DFT-LDA run on delafossite AgScO2 [R-3m] finished: volume per atom = 13.2 Å³ per atom
r²SCAN+D3(BJ) run on Re2WS2Se4 [P3m1] finished: enthalpy of formation = -0.39 eV/atom
DFT (PBEsol) run on CdZn4S2Se3 [R3m], +1.2% biaxial strain in the (0001) plane finished: volume per atom = 22.6 Å³ per atom
MS2 run on ordered Cs0.75Na0.25Te [Immm] finished: electron band mass = 0.27 mₑ
r²SCAN+D3(BJ) run on C18H10Cl2N2O4 [P2_1/c], under an applied pressure of 4.5 GPa finished: lattice parameter a = 11.86 Å, b lattice parameter = 3.360 Å, cell length c = 17.07 Å, density = 2.099 g/cc, average distance from each atom to its closest neighbor = 1.200 Å, d_min(C–first shell) = 1.074 Å
HSE06+BSE run on PbH2S2 [P-3m1] finished: electron–hole binding energy of the lowest direct excitonic state = 0.319 eV, refractive index at λ = 589 nm from the Bethe–Salpeter equation = 2.860
HSE06 hybrid DFT run on WHgO4 [I4_1/a] finished: lattice parameter a = 5.307 Å, cell length c = 11.28 Å, density = 9.372 g/cc, average distance from each atom to its closest neighbor = 1.898 Å, minimum nearest-neighbour distance for W = 1.791 Å [experiment: WHgO4 (monoclinic, C2/c): density = 9.212 g/cm³]
CAM-B3LYP run on BeMgSe2 [I-42d] finished: calculated band gap = 6.52 eV
HSE06+D3(BJ) run on 1T-TaS2 (remark: doubtful: it includes the strain energy of another functional's geometry) finished: enthalpy of formation = -1.21 eV/atom [experiment: TaS2 (P63/mmc): formation enthalpy = -354 kJ/mol (powder, Kubaschewski's thermochemical tables)]
revTPSS run on Sn3ZnMg2O6 [Cm] (remark: doubtful: it includes the strain energy of another functional's geometry) finished: enthalpy of formation = -1.72 eV/atom
r2SCAN meta-GGA run on Sn2In4Ag2Au3Cu [Pmm2] (remark: doubtful: the k-mesh, or the interpolation on it, may be too coarse) finished: density of states within about 0.4 eV of the Fermi energy = 0.395 states/eV per atom, energy relative to the Fmm2 ordering = 3.348 meV/atom
GAM run on ZnPtCoTi [F-43m] (remark: not the ground state) finished: enthalpy of formation = -0.41 eV/atom
PBEsol+D3(BJ) run on CS14 [R-3m], under an applied pressure of 4.5 GPa (remark: without LO-TO splitting) finished: highest optical phonon frequency at Γ = 1519 cm⁻¹
SCAN+rVV10 run on Cu2TiSe2Te [Imm2], -1.5% biaxial strain in the (001) plane finished: electron band mass = 1.05 mₑ
PET-MAD-S 1.6 (machine-learned potential) run on Cd6BeSe5Te2 [R3m] finished: G_Hill = 16.21 GPa, Young's modulus E in the Hill approximation = 43.58 GPa, second-order elastic constant C11 = 69.75 GPa, second-order elastic constant C12 = 34.54 GPa, second-order elastic constant C13 = 32.18 GPa, second-order elastic constant C33 = 84.00 GPa
RPA@r²SCAN run on rutile-type SiO2 finished: enthalpy of formation = -2.95 eV/atom [experiment: formation enthalpy = -874.4 kJ/mol, or -3.0207 eV/atom (stishovite, 298 K)]